Calculated properties

tetragonal TaNi6Cd (No. 123) | r²SCAN+rVV10 | volume: 12.1 Å³/atom
rhombohedral VZrSnSe6 (No. 146) | BEEF-vdW | volume: 26.9 Å³/atom
monoclinic SnSiGe5C (No. 8) | HSE06 | volume: 20.5 Å³/atom
cubic titanium disulfide (No. 227) | MS0 | volume: 20.2 Å³/atom [experiment: TiS2 (C2/m): volume 39.12 Å³/atom (diffraction)]
HfTiVN3 (P3m1) | r²SCAN | volume: 10.0 Å³/atom
BaAl (Pm-3m) | PET-OMAD-S (machine-learned potential) | volume: 33.6 Å³/atom
trigonal AgSnGaF6 (No. 149), pressurized to 5 GPa | r²SCAN | volume: 14.0 Å³/atom
Mg2SiGeP4 (I-4) | PET-OMat-S (machine-learned potential) | volume: 21.9 Å³/atom
tetragonal KCd2AlSe4 (No. 82), pressurized to 2 GPa | PBEsol | volume: 28.1 Å³/atom
orthorhombic VFe2Ni9 (No. 71) | MACE-MPA-0 (machine-learned potential) | volume: 11.3 Å³/atom
monoclinic KHClI (No. 6) | r²SCAN | volume: 37.1 Å³/atom
monoclinic Ba2SrWO6 (No. 12) | HSE06 | volume: 15.8 Å³/atom
tetragonal MgTaCo2 (No. 123), (001) in-plane biaxial strain of -0.8% | r²SCAN+rVV10 | volume: 14.0 Å³/atom
tetragonal Nb2CN (No. 141) | HISS | volume: 10.7 Å³/atom
cubic boron arsenide (No. 216) | PBEsol | volume: 13.5 Å³/atom [experiment: volume 13.63 Å³/atom (diffraction)]
monoclinic Na2Cu2ZrSe4 (No. 12) | HSE06 | volume: 21.2 Å³/atom
hexagonal ordered In1.5Al0.5O3 (No. 187), uniaxial strain ∥ [11-20]: -0.8% | r²SCAN | volume: 12.2 Å³/atom
hexagonal Ti4AgSiN2 (No. 187) | r²SCAN+SOC | volume: 12.9 Å³/atom
orthorhombic Ti3Ir2ZnGaAl2 (No. 38) | PBEsol | volume: 14.9 Å³/atom
rhombohedral CsCu4P3 (No. 166) | HSE06 | volume: 18.8 Å³/atom
germanium-III | PET-OMat-S (machine-learned potential) | volume: 21.7 Å³/atom [experiment: volume 20.45 Å³/atom (diffraction)]
monoclinic PbBiO2F (No. 11) | r²SCAN | volume: 18.2 Å³/atom
triclinic Sc3AuO6 (No. 2) | MACE-MPA-0 (machine-learned potential) | volume: 11.9 Å³/atom
orthorhombic ZrCuGaAl (No. 47) | HSE06 | volume: 16.3 Å³/atom